| Formula | Space group | Case | Functional | Remark | Volume [Å^3/atom] | measured |
|---|---|---|---|---|---|---|
| Cd2Pb3Se6Sn | P-3m1 | - | r2SCAN | - | 26.9 | - |
| IrCo3Ni | Imm2 | -2% biaxial strain in the (010) plane | PBEsol | - | 10.9 | - |
| BGa2InN4 | R3m | - | GFN1-xTB (tight binding) | - | 11.9 | - |
| CuGa3 | Cmmm | - | r2SCAN | doubtful: it relaxed to a cell whose proportions differ from the given one's by over 8% | 15.8 | - |
| Ga2TeSe4 | I4/m | -1% uniaxial strain along [001] | PBEsol | - | 25.0 | - |
| CsGeTaS5 | P-1 | at 3 GPa | PBEsol | - | 22.7 | - |
| Pd2Te3 | R-3m | - | LDA | - | 22.9 | - |
| Hg2ZnSeTe2 | P3m1 | at 6 GPa | r2SCAN+D3(BJ) | - | 27.6 | - |
| Co2SnZr2 | P4/mbm | uniaxially strained by +1.5% along [001] | r2SCAN | - | 16.8 | - |
| Fe2Ir2Pd3Pt | Pmmm | - | PET-OMat-S (machine-learned potential) | - | 14.4 | - |
| AlGa2N2P | Imm2 | biaxial ε∥ = +1%, (010) plane | GAM | - | 14.6 | - |
| magnesium orthosilicate | C2/m | - | r2SCAN | - | 9.1 | Mg2SiO4 (Pnma): volume 10.34 Å³/atom (diffraction) |
| C3Nb4Ti | P63/mmc | - | GAM | - | 13.1 | - |
| NiWAs2 | P63/mmc | - | PET-OMat-S (machine-learned potential) | - | 15.6 | - |
| NiSe3Sn | C2/m | - | r2SCAN+rVV10 | - | 25.2 | - |
| Pt5Zn3 | Cmmm | -2% uniaxial strain along [001] | r2SCAN | - | 14.5 | - |